Computed values

formula; space group; system; theory; remark; result; observed
CsKRb2Ag4Te4; I4mm; -; evGW@r2SCAN; -; computed band gap 1.99 eV; -
AgTi2; I4/mmm; -; HISS; -; "density of states within about 0.2 eV of the Fermi level 0.348 states/eV per atom; mean Fermi velocity 5.759 10⁵ m/s"; -
MnNa3H6; R-3; -; revTPSS; doubtful: it includes the strain energy of another functional's geometry; formation energy -0.12 eV per atom; -
InCuNiHf; F-43m; -2% biaxial strain parallel to (001); r2SCAN meta-GGA; -; "density of states within about 0.2 eV of the Fermi level 0.397 states/eV per atom; mean Fermi velocity 4.426 10⁵ m/s; energy relative to the unstrained cell 5.520 meV/atom; mean in-plane stress, positive in tension -3.095 GPa"; -
Ni3Co; R-3m; (0001) biaxial strain, ε∥ = +2.4%, ε⊥ = 0; EAM (force field); -; lowest optical phonon at the zone centre (negative if imaginary) 84.82 cm⁻¹; -
Fe2CoPt2Ni; P4mm; -; r2SCAN+rVV10; -; "density of states within about 0.2 eV of the Fermi level 0.820 states/eV per atom; spin polarisation near the Fermi level -65.78 %; largest spin moment on one atom 3.227 μB"; -
Hg2BeMgS4; I-42m; -; DFT (PBEsol); -; lowest optical phonon at the zone centre (negative if imaginary) 40.69 cm⁻¹; -
AlAuS2; R-3m; -; SG4; without LO-TO splitting; highest zone-center phonon 477 cm⁻¹; -
SnHf2SiO8; Cmm2; -; MACE-MPA-0 (machine-learned potential); -; lowest optical phonon at the zone centre (negative if imaginary) 99.76 cm⁻¹; -
ZrLaBa2O6; C2/m; -; HSE06 hybrid DFT; -; density of states within about 0.2 eV of the Fermi level 0.849 states/eV per atom; -
SnHfGe2O8; Cmmm; -; DFT (PBEsol); -; volume 10.9 Å³ per atom; -
ZnTiSc2; P4/mmm; -; r2SCAN meta-GGA; -; formation energy -0.14 eV per atom; -
Cu4RhPtMg2; I4/mmm; -; SevenNet-l3i5 (machine-learned potential); -; volume 14.0 Å³ per atom; -
CrRb3O3F3; R3; -; CHGNet 0.3.0+D3(BJ) (machine-learned potential); -; lowest optical phonon at the zone centre (negative if imaginary) 49.64 cm⁻¹; -
Ga4N3P; P-43m; -; DFT (PBEsol); -; formation energy -0.33 eV per atom; -
SiO2; C2221; -; non-SCC DFTB (tight binding); -; volume 13.9 Å³ per atom; volume 15.08 Å³/atom (diffraction)